Simulation summary

Compound  Symmetry  Case  measured  Theory  Remark  Result
CsBSe$_3$  P2$_1$/c, monoclinic  under uniaxial strain of -1% in the [010] direction  unstrained CsBSe3 (P21/c): volume = 28.56 Å³/atom (diffraction)  GGA-PBEsol  -  mean atomic volume 28.2 Å³/atom
Y$_3$BiO$_4$Se$_2$  Amm2, orthorhombic  +0.5% (010) biaxial strain  -  LDA  doubtful: the k-points may have missed a band edge, or a crossing of bands  hole effective mass m$_h$* harmonically averaged over directions 0.692 mₑ
TaMo2C3  P-6m2  +1.6% uniaxial strain along [0001]  -  PET-OMat-S (machine-learned potential)  -  mean atomic volume 10.9 Å³/atom
InAlPSb  Pmm2, orthorhombic  +2% (001) biaxial strain  -  r²SCAN  -  strain energy per atom 6.201 meV per atom; average in-plane normal stress (+ tensile, − compressive) 1.776 GPa